## hexagonal Zn$_2$CuCa$_2$P$_3$ (No. 194)
r2SCAN results
crystal density: 4.07 g/cc
signed distance to the hull of all other phases (positive above): -1 meV per atom
cohesive energy E$_c$: 3.55 eV per atom

## orthorhombic Nb$_3$Na$_2$RbO$_9$ (No. 26)
r2SCAN+rVV10 results
ε(0): 106

## trigonal Nb$_3$TlNa$_2$O$_9$ (No. 158)
r2SCAN+rVV10 results
net magnetic moment μ: 0.0 μ_B/atom

## rhombohedral InNaO$_2$ (No. 166)
HSE06 results
calculated direct band gap: 3.68 eV
crystal density: 5.69 g/cc
signed distance to the hull of all other phases (positive above): -155 meV per atom
measured: band gap 3.9 eV (rhombohedral delafossite, powder, diffuse reflectance spectroscopy)

## hexagonal LuNa$_3$Si$_2$O$_7$ (No. 176)
r2SCAN results
formation energy per atom: -2.9 eV per atom

## tetragonal GaAgBr$_4$ (No. 112)
HSE06+D3 results
calculated energy band gap: 3.9 eV

## trigonal BiBrF$_2$ (No. 164)
HSE06 results
calculated energy band gap: 2.8 eV

## tetragonal CuLi$_2$BSb$_2$ (No. 115), element: Sb
PBEsol, harmonic results
one-dimensional root mean square displacement of antimony atoms at 298 K (PBEsol): 0.079 Å